DFT results

When CaSeO₄ (F4̄3m) is calculated with SevenNet-l3i5 (machine-learned potential), the cell volume per atom is 17.2 Å³ per atom.

We ran LDA on Sb4S3Te3 (C2/m) (+2.4% uniaxial strain along [001]) and found that its cell volume per atom is 28.2 Å³ per atom.

When BaBrI (F4̄3m) is calculated with r²SCAN, the cell volume per atom is 43.9 Å³ per atom.

We ran PET-MAD-S 1.6 (machine-learned potential) on CuGaS₂ (P3m1) and found that its cell volume per atom is 18.8 Å³ per atom. In experiments on CuGaS2 (I-42d), the volume is 18.72 Å³/atom (diffraction).

When VNbO4 (Cmmm) is calculated with LDA, the cell volume per atom is 10.5 Å³ per atom.

When Sc₂InAl₂N₅ (Imm2) (ordered, space group Imm2, 37% unlike pairs) is calculated with r²SCAN, the cell volume per atom is 10.5 Å³ per atom.

We ran LAK on ZrWN₂ (P6̄) and found that its cell volume per atom is 12.1 Å³ per atom.

When wurtzite AlN is calculated with MEAM (force field), the cell volume per atom is 10.4 Å³ per atom. Experimentally, AlN (P63mc) has a volume of 10.43 Å³/atom (diffraction).

When ordered Hf₀.₇₅Zr₀.₂₅O₂ (Cmmm) (7.5 GPa) is calculated with MACE-MPA-0 (machine-learned potential), the cell volume per atom is 10.7 Å³ per atom.

When Fe₄N (Pm3̄m) is calculated with MACE-MPA-0 (machine-learned potential), the cell volume per atom is 10.8 Å³ per atom. Experiment gives Fe4N (P-43m) a volume of 10.89 Å³/atom (diffraction).

When ordered Cd₀.₇₅Zn₀.₂₅Se (P3m1) (uniaxial strain ∥ [112̄0]: +4.5%) is calculated with GGA-PBEsol, the cell volume per atom is 26.9 Å³ per atom.

We ran r²SCAN+rVV10 on VGeSi (F222) and found that its cell volume per atom is 13.4 Å³ per atom.

When MgZnSi₂O₆ (Cm) is calculated with rigid-ion Morse (force field), the cell volume per atom is 10.0 Å³ per atom.

We ran GGA-PBEsol on Ba₃LaAs₂ (Immm) and found that its cell volume per atom is 33.5 Å³ per atom.

When TiNbRu₂ (P4/mmm) is calculated with r²SCAN, the cell volume per atom is 15.2 Å³ per atom.

When Ca₆SnBiN₂ (Fm3̄m) is calculated with GGA-PBEsol, the cell volume per atom is 22.7 Å³ per atom.

We ran GGA-PBE on NaLiNi₆Ge₄ (Immm) and found that its cell volume per atom is 14.3 Å³ per atom.

When MoPt2-type CrNi₂ (Immm) is calculated with GGA-PBE, the cell volume per atom is 10.8 Å³ per atom.

We ran revPBE on ordered AlAs₀.₅Sb₀.₅ (P4̄m2) and found that its cell volume per atom is 27.2 Å³ per atom.

When LaCo9P4 (I4/mcm) is calculated with GGA-PBE, the cell volume per atom is 12.1 Å³ per atom.

We ran GGA-PBEsol on ordered Mg₀.₅Zn₀.₅O (P4̄m2) (4 GPa) and found that its cell volume per atom is 11.5 Å³ per atom.

We ran PET-OMat-S (machine-learned potential) on ordered CoGe₀.₂₅Si₀.₇₅ (Pm) (16 GPa) and found that its cell volume per atom is 11.2 Å³ per atom.

We ran r²SCAN on ordered Cd₀.₅Hg₀.₅Te (P4/mmm) and found that its cell volume per atom is 28.2 Å³ per atom.

We ran PET-OMat-S (machine-learned potential) on TaMn3Zn4 (Cmmm) (-0.75% biaxial strain in the (100) plane) and found that its cell volume per atom is 14.2 Å³ per atom.